Calculations on Nb3ZrN4 in C2/m, monoclinic with r²SCAN yield a mean distance between the niobium site and the 6 closest atoms of 2.240 Å.
Calculations on ScPb2TaO6 in Pmm2, orthorhombic (+1% biaxial strain in the (001) plane) with GGA-PBEsol yield an effective mass of electrons of 0.31 m0.
With SevenNet-0 (machine-learned potential), we obtain for CdZnSiO4 in Imma, orthorhombic a bulk modulus of 147 GPa.
Calculations on In3GaSb2P2 in Cmm2 (at 1 GPa) with GGA-PBEsol yield an average volume per atom of 28 Å3/atom.
Calculations on Tl5RbCl5Br in Pmmm (-0.8% biaxial strain in the (001) plane) with GGA-PBE yield an average volume per atom of 36 Å3/atom.
Calculations on Ba2SrZr2SnO9 in P3m1, trigonal with GGA-PBE yield an average volume per atom of 15 Å3/atom.
Calculations on CoPdSi2 in P2_1, monoclinic (-4.5% biaxial strain in the (001) plane) with GGA-PBEsol yield a calculated bandgap of 0.0 eV.
With rVV10, we obtain for a two-dimensional crystal of In3AlGa2Se6 (+4.8% biaxial strain in its plane) a hole effective mass (harmonic mean over directions) of 1.483 m0, an energy relative to the unstrained structure of 31.55 meV atom⁻¹ and a mean normal membrane stress (tension positive) of 2.775 N/m.
Calculations on TaNbN2 in C2, monoclinic with GGA-PBEsol (remark: doubtful) yield an effective mass of electrons of 0.45 m0.
With GW (G0W0@PBE), we obtain for YScSi2O7 in C2, monoclinic (+0.8% biaxial strain in the (100) plane) a calculated bandgap of 7.7 eV.
With HSE06@PBE, we obtain for GaAlO3 in Cm, monoclinic (+2% biaxial strain in the (001) plane) a calculated bandgap of 4.8 eV. Experiment gives GaAlO3 (alloy, R-3c) a band gap of 6.45 eV (film, XPS energy-loss onset).
Calculations on NbTaGe2 in P4/mmm, tetragonal with PET-MAD-S 1.6 (machine-learned potential) yield a shear modulus (VRH average) of 52.85 GPa, a Young's modulus (Voigt–Reuss–Hill average) of 141.7 GPa, a stiffness matrix element C11 of 222.3 GPa, a stiffness matrix element C12 of 187.9 GPa, a stiffness matrix element C13 of 32.65 GPa and a stiffness matrix element C33 of 381.5 GPa.
With GGA-PBE, we obtain for Sb2ClBr5 in Amm2, orthorhombic (on the lattice of Ru2ClBr5) a calculated Eg (direct) of 0.866 eV.
With r²SCAN, we obtain for ScPb2NbO6 in Pmm2, orthorhombic (+1.6% uniaxial strain along [010]) a lattice constant a of 4.011 Å, a unit cell dimension b of 8.217 Å, a unit-cell edge length c of 4.245 Å, a theoretical density of 7.694 g/cm³, a mean nearest-neighbour distance of 2.045 Å and a longest Nb bond length in the first coordination shell of 2.029 Å.
Calculations on Li3N in P6/mmm with GGA-PBEsol yield a hole effective mass (harmonic mean over directions) of 1.348 m0.
Calculations on CuCl (copper(I) chloride) in I4_1/amd, tetragonal (+1.6% uniaxial strain along [100]) with GGA-PBEsol yield an average volume per atom of 20 Å3/atom. Measurements on unstrained CuCl (P63mc) find a volume of 21.25 Å³/atom (diffraction).
With r²SCAN, we obtain for rock salt tin monophosphide (remark: without LO-TO splitting) a maximum zone-center phonon frequency (no LO-TO splitting) of 115 cm-1.
With r²SCAN, we obtain for Ca4Fe6WO16 in Fmm2 a maximum local spin moment of 3.970 Bohr magnetons.
Calculations on TiNbCN in R3m, rhombohedral with GGA-PBE yield a lattice constant a of 3.088 Å, a unit-cell edge length c of 15.24 Å, a theoretical density of 6.599 g/cm³ and a mean nearest-neighbour distance of 2.165 Å.
Calculations on Zn3As2 (zinc arsenide) in Pn-3m, cubic with LAK (remark: doubtful: the cell may not be fully relaxed) yield an average volume per atom of 21 Å3/atom. When Zn3As2 (Pn-3m) is measured, the volume is 19.61 Å³/atom (diffraction).
Calculations on tetragonal cesium superoxide (-2% biaxial strain in the (001) plane) with AM05 yield an electronic density of states near the Fermi level (within about 0.2 eV) of 2.285 states/eV per atom, an average electron speed at the Fermi level of 0.952 10⁵ m/s, an energy relative to the unstrained structure of 3.701 meV atom⁻¹ and a mean in-plane stress σ∥ (positive = tensile) of -1.031 GPa.
With HSE, we obtain for a sheet of In2SeS (-1.2% biaxial strain in its plane) a calculated bandgap of 2.9 eV.
With r2SCAN+D3(BJ), we obtain for RuO4 (ruthenium tetroxide) in C2/c, monoclinic (+0.75% biaxial strain in the (100) plane) (remark: doubtful) a hole effective mass (harmonic mean over directions) of 4.338 m0.
Calculations on ZrTi3Si8 in Amm2, orthorhombic (+1.6% uniaxial strain along [010], other dimensions held) with LAK yield a calculated bandgap of 0.0 eV.